[PBE] orthorhombic manganese arsenide (remark: not the ground state): mean atomic volume = 15.3 Å3/atom; vs experiment: volume = 16.73 Å³/atom (diffraction)
[SevenNet-0+D3(BJ) (machine-learned potential)] ordered CsCuCl1.5Br1.5 in Cm: mean atomic volume = 27.7 Å3/atom
[PBE+D3(BJ)] NbSbI in P3m1: mean atomic volume = 25.3 Å3/atom
[PBE+D3] AlBNP in P3m1: mean atomic volume = 11.4 Å3/atom
[MACE-MPA-0 (machine-learned potential)] LuYSe2F2 in R-3m, -1.6% (0001) biaxial strain: mean atomic volume = 20.9 Å3/atom
[PBEsol] BeSiAs2 in R3m: mean atomic volume = 18.7 Å3/atom
[PBEsol] ordered W0.5Mo0.5 in Cmmm: mean atomic volume = 15.5 Å3/atom
[PET-OMAD-S (machine-learned potential)] CuBiS2 in Pnma: mean atomic volume = 21.2 Å3/atom; vs experiment: volume = 21.85 Å³/atom (diffraction)
[PBEsol] ordered NaCl0.8Br0.2 in R-3m, -0.75% (0001) biaxial strain: mean atomic volume = 22.5 Å3/atom
[rev-vdW-DF2] CdI2-type hafnium diselenide: mean atomic volume = 24.9 Å3/atom
[PBE+U] Al4V2O9 in Pbam: mean atomic volume = 11.7 Å3/atom
[r2SCAN+rVV10] Sr3Ru2S7 in C2/m, at 1 GPa: mean atomic volume = 21.1 Å3/atom
[PBE] CsGe3P3 in Pmc21: mean atomic volume = 29.4 Å3/atom
[PET-OMAD-S (machine-learned potential)] rock-salt titanium carbide: mean atomic volume = 9.9 Å3/atom; vs experiment: volume = 10.13 Å³/atom (diffraction)
[WC] SnCuNi in P3m1: mean atomic volume = 16.2 Å3/atom
[PBE] ordered SrHf0.5Ti0.5O3 in P4/mmm, at a pressure of 15 GPa: mean atomic volume = 12.3 Å3/atom
[PET-OMat-S (machine-learned potential)] ordered Ta0.6Nb0.4C in C2/m, -1.2% (001) biaxial strain: mean atomic volume = 11.1 Å3/atom
[PET-OMat-S (machine-learned potential)] B2 RuAl in Pm-3m, at 12 GPa: mean atomic volume = 12.8 Å3/atom; vs experiment: RuAl (Pm-3m) at ambient pressure: volume = 13.39 Å³/atom (diffraction)
[PBE] RbAlF4 (rubidium tetrafluoroaluminate) in P4/mbm: mean atomic volume = 14.6 Å3/atom; vs experiment: volume = 13.84 Å³/atom (diffraction)
[PET-MAD-S 1.6+D3(BJ) (machine-learned potential)] Sn3N4 (tin nitride) in I-43d: mean atomic volume = 14.8 Å3/atom
[PET-MAD-S 1.6 (machine-learned potential)] AgLiGeS3 in P21: mean atomic volume = 21.4 Å3/atom
[PBE] NiPtGeSi in Pmn21: mean atomic volume = 14.6 Å3/atom
[PBE+U] FeRb6Ge2O8 in P-1: mean atomic volume = 21.4 Å3/atom
[PBEsol] Ni2BaPAs in I4mm, +1% (001) biaxial strain: mean atomic volume = 18.8 Å3/atom
[LDA] TaRbCs2O8 in I-42m, +2% (001) biaxial strain: mean atomic volume = 17.1 Å3/atom
[PBEsol] In2Ga2N3As in Pmm2: mean atomic volume = 15.8 Å3/atom
[PBEsol] IrRu3O8 in C2/m, -1.5% (001) biaxial strain: mean atomic volume = 10.3 Å3/atom
[PBEsol] Ta3Al3C5 in P63/mmc: mean atomic volume = 11.0 Å3/atom
[PET-OMat-S (machine-learned potential)] ordered Ga0.75Al0.25N in P3m1: mean atomic volume = 11.5 Å3/atom
[PBE] ordered Ge0.125Si0.875 in Cmm2, at a pressure of 1.5 GPa: mean atomic volume = 21.7 Å3/atom
[PBEsol] AlCr3B4 in Pmmm: mean atomic volume = 8.5 Å3/atom; vs experiment: volume = 8.83 Å³/atom (diffraction)
[r2SCAN] ordered NbAs0.25P0.75 in C2, +0.8% (001) biaxial strain: mean atomic volume = 16.5 Å3/atom